- barium aluminum oxide Ba4Al8O15 in P6322: DFT-r2SCAN shear modulus G 48 GPa, E 122 GPa
- Fe2ZnAl3 intermetallic in C2, double counting: fixed, bands: r2scan, kelvin: 600: r2SCAN+DMFT at 600 K with a fixed double counting relative change in resistivity for a tenfold reduction in the assumed scattering rate 34 %, thermoelectric power factor S²σ of the paramagnetic phase at 600 K from DMFT 1.6 μW/(cm K²), paramagnetic DMFT electronic thermal conductivity at 600 K 11.0 W/m-K
- BeCdN4Si2 in Pmn21: DFT-HSE06 theoretical VBM–CBM gap 4.16 eV
- cesium gallium oxide Cs3GaO3 in P21/c: DD-r2SCANH with spin-orbit coupling theoretical VBM–CBM gap 5.47 eV
- mercury molybdenum oxide Hg3MoO4 in P2/c: DFT-r2SCAN ε_inf 8.62
- erbium vanadium oxide Er2VO5 in Pnma: r2SCAN+U formation energy from the elements -3.53 eV atom⁻¹
- copper molybdenum oxide Cu2MoO4 in P2/c, temperature: 900, bands: hse06, carriers: holes, doping: 19: AMSET without the carriers' screening of phonons (r2SCAN's bands fitted to HSE06's, with spin-orbit coupling) p-type Seebeck coefficient S (10¹⁹ cm⁻³, 900 K, AMSET) 639 μV K⁻¹, maximum p-type power factor at 900 K from AMSET 9.2 μW/(cm K²), p-type PF_max (AMSET, best axis, 900 K) 16.9 μW/(cm K²), thermoelectric power factor (PF) anisotropy ratio, best/worst axis, with hole doping optimized for the best axis (AMSET, T = 900 K) 6.7, p-type zT_max at 900 K for an assumed κ_lat 0.68
- CsSbTe4 in P21/c: r2SCAN+rVV10 cell volume per atom 39.5 Å³ per atom
- lead bismuth gold sulfide Pb3BiAuS5 in Cm: DFT-HSE06 theoretical direct band gap 1.44 eV
- AgAsO3 in R-3: HSE06+D3 cell volume per atom 11.6 Å³ per atom [observed: AgAsO3 (Pca21): volume 13.57 Å³/atom (diffraction)]
- zinc beryllium selenide Zn3BeSe4 in P-43m, temperature: 100: Boltzmann equation in r2SCAN mean κ_lat at T = 100 K obtained by solving the phonon Boltzmann equation with r2SCAN force constants 61.48 W/m-K, κ_lat along the lowest-conductivity axis (T = 100 K, BTE, r²SCAN) 61.48 W/m-K, lattice thermal conductivity anisotropy ratio κ_max/κ_min at 100 K (BTE, r2SCAN) 1.00, mean relative phonon linewidth at 100 K (BTE, r2SCAN) 0.13 %, ratio of coherence conductivity κ_c to total lattice thermal conductivity κ_L at 100 K (BTE with the r2SCAN functional) 0.41 %
- Al2BiO12RbTi2Y2 in Cm: at 0 K, r2SCAN max. clamped EO coefficient r_ij 19.87 pm/V, clamped n³r along the optimal direction 232.3 pm/V, max. n³r^S/ε (ε parallel to the field) 5.93 pm/V
- ordered Mg0.25Zn0.75S in I-42m, temperature: 300, mass of: Zn, mass: 141.8: Boltzmann equation in r2SCAN+rVV10, with Zn's mass set to 141.8 relative coherence contribution to the lattice thermal conductivity at 300 K (BTE, r2SCAN, one element's mass changed) 0.80 %, 4-phonon to total scattering rate ratio τ_4ph⁻¹/τ_tot⁻¹ for heat-carrying modes with one element's mass rescaled (phonon BTE, r2SCAN, 300 K) 13.8 %, Λ_50 at 300 K (phonon BTE, r2SCAN, mass of one element changed) 241.8 nm, r2SCAN phonon thermal conductivity in the a direction at 300 K from Boltzmann transport theory with one element's mass artificially altered 13.89 W/m-K, b-axis lattice thermal conductivity at 300 K (BTE, r2SCAN) with the atomic mass of one element changed 13.89 W/m-K, phonon thermal conductivity in the c direction at 300 K from the BTE with r2SCAN force constants and one element assigned a different mass 13.72 W/m-K
- barium tin sulfide BaSnS3 in Pnma, temperature: 900, bands: hse06, carriers: holes, doping: 19: AMSET without the carriers' screening of phonons (r2SCAN's bands fitted to HSE06's, with spin-orbit coupling) p-type Seebeck coefficient S (10¹⁹ cm⁻³, 900 K, AMSET) 525 μV K⁻¹, maximum p-type power factor at 900 K from AMSET 4.4 μW/(cm K²), p-type PF_max (AMSET, best axis, 900 K) 8.5 μW/(cm K²), thermoelectric power factor (PF) anisotropy ratio, best/worst axis, with hole doping optimized for the best axis (AMSET, T = 900 K) 13.2, p-type zT_max at 900 K for an assumed κ_lat 0.34
- mercury selenide Hg2Se5 in C2: r2SCAN+rVV10 density 7.15 g cm⁻³, signed distance to the hull of all other phases (positive above) 40 meV/atom, E_coh 2.25 eV atom⁻¹
- lithium calcium nickel nitride LiCa2NiN2 in Pmmm: DFT-r2SCAN formation energy from the elements -0.77 eV atom⁻¹
- KTlIn2Se4 in I422: r2SCAN+rVV10 bulk modulus K 29 GPa
- lead indium sulfide PbIn2S4 in Pnma: r2SCAN+rVV10 formation energy from the elements -0.77 eV atom⁻¹
- ordered Sc0.5Al0.5N in Pna21: DFT-r2SCAN piezoelectric d coefficient for hydrostatic loading 13.8 pC/N, minimum principal piezoelectric strain coefficient for a field along the polar axis -19.1 pC/N, max. piezoelectric shear coefficient d_shear 50.7 pC/N, largest squared coupling factor of the thickness-shear mode 40.0 %
- MgZn2O3 in Immm, (130) surface: DFT-r2SCAN ionization energy 5.09 eV
- Zn2AsI in I-42d: r2SCAN+rVV10 bulk modulus K 43 GPa
- IO6PrSr in P-31c: r2SCAN0 (remark: 4f levels left out) theoretical direct band gap 5.88 eV
- Be3SeS2 in Cc: DFT-r2SCAN r2SCAN-BTE κ_l ∥ a at 300 K 55.26 W/m-K, κ_ph(300 K) parallel to b from the Peierls–Boltzmann equation at the r²SCAN level 49.75 W/m-K, κ_L along c at 300 K (r2SCAN-BTE) 56.81 W/m-K, phonon mean free path at 50% cumulative lattice thermal conductivity at 300 K (BTE, r2SCAN) 311.6 nm, κ_L (avg., isotopically pure, 300 K, r2SCAN-BTE) 62.50 W/m-K, r2SCAN BTE 4ph share of heat-carrying phonon scattering at T = 300 K 3.1 %
- copper titanium tin oxide Cu2Ti2SnO8 in C2/m: r2SCAN+U maximum local magnetic moment 0.71 μ_B, net magnetization 0.00 T, magnetic energy difference ΔE = E_other − E_FM (lowest-energy other order) -6 meV per magnetic atom